[PET-OMat-S (machine-learned potential)] AlCo4Mn3 (Cmmm, No. 65), Cmmm ordering, 42% unlike pairs: transverse speed of sound in a polycrystal = 3.501 km/s, elastic Debye temperature = 515.4 K
[DFT-PBEsol] Mo2AlN (P63/mmc): volume = 12.6 Å³/atom
[DFT-r2SCAN] Sn2Cd3S2Te3 (R3m, No. 160), same cell size and shape as Mg3Sn2S2Te3: mean distance to the nearest neighbour = 2.882 Å, mean distance from the Cd site to its 6 nearest neighbours = 2.888 Å
[rVV10] Pb4H6Cl10Si4 (P-1, No. 2), under uniaxial strain of -2.4% in the [100] direction: energy relative to the unstrained cell = 0.857 meV/atom, uniaxial stress, positive in tension = -0.446 GPa
[SCAN+rVV10] PdNiFe2 (P4/mmm, No. 123) (remark: doubtful): mean Fermi velocity = 5.190 10⁵ m/s
[r2SCAN+SOC] InRhIrTi (I-4m2, No. 119): calculated band gap = 0.00 eV
[MACE-MPA-0 (machine-learned potential)] SmRbO2 (R-3m, No. 166), under uniaxial strain of -1.5% in the [0001] direction: energy relative to the unstrained cell = 1.407 meV/atom, uniaxial stress, positive in tension = -1.599 GPa
[DFT-r2SCAN] zinc-blende SiGe: volume = 21.3 Å³/atom
[DFT-r2SCAN] Pd5Ag3 (Cm, No. 8): density of states within about 0.2 eV of the Fermi level = 0.847 states/eV per atom, energy relative to the Imm2 order = -3.661 meV/atom
[PET-OMat-S (machine-learned potential)] Cu3In2 (R-3m, No. 166): shear modulus (Hill average) = 22.41 GPa, Young's modulus (Hill average) = 61.02 GPa, elastic constant C11 = 105.5 GPa, elastic constant C12 = 70.20 GPa, elastic constant C13 = 51.72 GPa, elastic constant C33 = 104.6 GPa
[PET-OMat-S (machine-learned potential)] Ni2Sc2Ge3 (Cmcm, No. 63): bulk modulus = 115 GPa
[PET-OMat-S (machine-learned potential)] GaCdHf4N2 (P-6m2, No. 187): lowest optical phonon at the zone centre (negative if imaginary) = 45.56 cm⁻¹
[DFT-r2SCAN] Ga2Rh4CrAl (P4/mmm, No. 123), external pressure of 3 GPa: density of states within about 0.4 eV of the Fermi level = 0.449 states/eV per atom, largest spin moment on one atom = 3.090 μB
[r2SCAN+rVV10] SnInO3 (P-31m, No. 162), -1.6% biaxial strain parallel to (0001): volume = 16.8 Å³/atom
[PET-MAD-S 1.6 (machine-learned potential)] TaCs2Cl4I2 (I4/mmm, No. 139): shear modulus (Hill average) = 6.80 GPa, Young's modulus (Hill average) = 16.99 GPa, elastic constant C11 = 22.49 GPa, elastic constant C12 = 5.90 GPa, elastic constant C13 = 7.96 GPa, elastic constant C33 = 14.27 GPa
[r2SCAN+D3(BJ)-ATM] SnTi2Ca2O8 (C2/m, No. 12), uniaxial ε_[001] = +3%, ε_⊥ = 0 (remark: doubtful): electron effective mass = 2.20 m_e
[r2SCAN+D3(BJ)] C6H18B3Cl6N3Pb3 (R3c, No. 161): bulk modulus = 12 GPa
[DFT-PBEsol] CdPbSe2 (P3m1, No. 156): electron effective mass = 0.21 m_e
[r2SCAN+D3(BJ)] CIN (R3m, No. 160), external pressure of 1 GPa: calculated band gap = 4.52 eV
[HSE06+D3] TiLi2Cl6 (P-31m, No. 162), same cell size and shape as Li2TiBr6: calculated smallest direct gap = 3.673 eV
[HLE17] BiSc4Se3 (Pmmm, No. 47): density of states within about 0.2 eV of the Fermi level = 0.710 states/eV per atom
[rVV10] C3H3BrN2S3 (P2_1/m, No. 11), -1.5% biaxial strain in (001), no Poisson relaxation: hole mass (harmonic mean over directions) = 2.236 m_e, energy relative to the unstrained cell = 0.885 meV/atom, mean in-plane stress, positive in tension = -0.644 GPa
[EAM (force field)] Al7Mo6 (R-3m, No. 166) (remark: doubtful: it relaxed to a cell whose proportions differ from the given one's by over 8%): lowest optical phonon at the zone centre (negative if imaginary) = 87.38 cm⁻¹
[TASK] AlInPAs (Pmm2, No. 25): calculated band gap = 2.23 eV
[DFT-r2SCAN] GaV2O6 (C2/m, No. 12): density of states within about 0.2 eV of the Fermi level = 0.290 states/eV per atom, spin polarisation near the Fermi level = 99.98 %, largest spin moment on one atom = 0.542 μB
[optB88-vdW] A15 IrCr3, external pressure of 15 GPa: density of states within about 0.2 eV of the Fermi level = 1.405 states/eV per atom
[DFT-r2SCAN] kesterite-type CZTS: formation energy = -0.58 eV/atom [lab value: formation enthalpy -468 kJ/mol, or -0.606 eV per atom (at 298 K, by reaction calorimetry from simple sulphides)]
[PET-OMat-S (machine-learned potential)] Zn4Ru4MgLi3 (Cm, No. 8): volume = 13.8 Å³/atom
[HISS] SnAg2Mg (P4/mmm, No. 123) (remark: without LO-TO splitting): highest zone-center phonon = 222 cm-1
[DFT-r2SCAN] VNb2N3 (R32, No. 155), under uniaxial strain of +1.6% in the [1-100] direction: density of states within about 0.2 eV of the Fermi level = 0.101 states/eV per atom, energy relative to the unstrained cell = 3.607 meV/atom, uniaxial stress, positive in tension = 7.423 GPa
[DFT (LDA)] Sn4Mo3ReW4 (Amm2, No. 38), -1.5% biaxial strain parallel to (100): density of states within about 0.4 eV of the Fermi level = 0.434 states/eV per atom
[DFT-PBEsol] Cr2Te3 (chromium(III) telluride) (R-3, No. 148) (remark: without LO-TO splitting): highest zone-center phonon = 232 cm-1